Calculated properties

In experiments on NbN (Fm-3m), the Debye temperature is 363 K (calorimetric, heat capacity). In experiments on NbN (hexagonal epsilon-NbN, P63/mmc), the longitudinal speed of sound is 8.77 km/s (ceramic, 300 K, ultrasonic interferometry) and the transverse speed of sound is 4.91 km/s (ceramic, 300 K, ultrasonic interferometry). At the MACE-MPA-0 (machine-learned potential) level, NbN (Fm-3m) shows a longitudinal speed of sound in a polycrystal of 7.219 km/s, a transverse speed of sound in a polycrystal of 2.812 km/s and an elastic Debye temperature of 426.6 K.
At the GGA-PBEsol level, ordered In<sub>0.6</sub>Al<sub>0.4</sub>As (Imm2) shows a longitudinal speed of sound in a polycrystal of 4.568 km/s, a transverse speed of sound in a polycrystal of 2.509 km/s and an elastic Debye temperature of 281.7 K.
According to PET-OMAD-S (machine-learned potential), ordered Ta<sub>0.5</sub>Nb<sub>0.5</sub>W (F-43m) has a longitudinal speed of sound in a polycrystal of 4.422 km/s, a transverse speed of sound in a polycrystal of 2.042 km/s and an elastic Debye temperature of 269.0 K.
According to PET-OMat-S (machine-learned potential), MgYAuSn (F-43m) has a longitudinal speed of sound in a polycrystal of 3.322 km/s, a transverse speed of sound in a polycrystal of 1.370 km/s and an elastic Debye temperature of 162.5 K.
At the PET-OMat-S (machine-learned potential) level, TaIr<sub>3</sub> (Pm-3m) (on the lattice of FeIr3) shows a longitudinal speed of sound in a polycrystal of 6.008 km/s, a transverse speed of sound in a polycrystal of 3.417 km/s and an elastic Debye temperature of 470.2 K.
According to PET-MAD-S 1.6 (machine-learned potential), Mg<sub>4</sub>HfN<sub>4</sub> (P-43m) has a longitudinal speed of sound in a polycrystal of 7.172 km/s, a transverse speed of sound in a polycrystal of 4.199 km/s and an elastic Debye temperature of 590.4 K.
At the PET-OMat-S (machine-learned potential) level, AgRu<sub>3</sub> (Pm-3m) shows a longitudinal speed of sound in a polycrystal of 5.592 km/s, a transverse speed of sound in a polycrystal of 2.911 km/s and an elastic Debye temperature of 396.6 K.
At the PET-OMat-S (machine-learned potential) level, RuSi (ruthenium monosilicide) (P2<sub>1</sub>3) (on the lattice of CoSi) shows a longitudinal speed of sound in a polycrystal of 8.723 km/s, a transverse speed of sound in a polycrystal of 4.248 km/s and an elastic Debye temperature of 641.7 K.